Compound, Symmetry, System, Functional, Remark, Calculated smallest direct gap [eV], experiment
BiSbSeTe2, "R3m, No. 160", "sheet, 1-layer-thick film", DFT-LDA, -, 1.073, -
NbSiC2, P63mc, "(11-20) surface, 6.4 Å film", r2SCAN meta-GGA, -, 0.747, -
α-cristobalite SiO2, P43212, -, DFT-LDA, -, 5.446, "SiO2 (P42/mnm): optical gap = 8.75 eV (single crystal, 290 K, optical absorption threshold)"
wurtzite gallium antimonide (10-10), "P6_3mc, No. 186", 7.5 Å thick film, HSE06@PBE, -, 1.216, "GaSb (P63mc): band gap = 0.84 eV (nanostructure, monochromated valence EELS onset)"
InGaZnO4 (IGZO), "R3m, No. 160", "(11-20)-oriented surface, 8.4 Å thick film", HSE06@PBE, -, 3.052, "bulk InGaZnO4 (R-3m): band gap = 3.27 eV (powder, optical gap)"
Pb4SnS4Se, I4mm, "(100) surface, 8.5 Å film", DFT (PBE), -, 1.260, -
AlBN2, -, "(11-20) film, thickness ≈ 7 Å, indices referred to the ordered cell, In substituted for the outermost Al", optB88-vdW, -, 0.886, -
NaLi2Sc3N3Cl3 (0 1 0), "Cm, No. 8", 10.0 Å thick film, HSEsol, -, 3.470, -
rhombohedral bismuth (11-20), -, 6.8 Å thick film, DFT (PBEsol), doubtful: the gap is so narrow that the bands may be crossed or inverted, 0.248, "bulk Bi (R-3m): smallest direct gap = 0.01 eV (0 K, L-point gap of a semimetal, indirect band overlap)"
GaAl2SbAs2, "P3m1, No. 156", -, HSEsol, -, 0.580, -
ordered Ga0.25Al0.75P0.25Sb0.75 (0 1 0), "Cm, No. 8", 4.2 Å thick film, PW91, -, 1.704, -
paralaurionite (HPbOCl), -, "sheet, 2L", PBE0@PBE, -, 4.563, -
CdSn2O3, "C2/m, No. 12", -, PBE0@PBE, -, 3.075, -
fluorite-type SrCl2, Fm-3m, "(111) surface, 12.0 Å film", HSE06@PBE, -, 6.889, bulk SrCl2 (Fm-3m): band gap = 7.5 eV
As2O3 (arsenic trioxide), "Fdd2, No. 43", "sheet, 3L", r²SCAN+rVV10, -, 4.014, "bulk As2O3 (monoclinic, P21/c): band gap = 4.0 eV"
Nb2O5, Pmmn, "(100) surface, 9.5 Å film", RPBE, -, 2.112, "bulk Nb2O5 (orthorhombic, Pbam): band gap = 3.5 eV"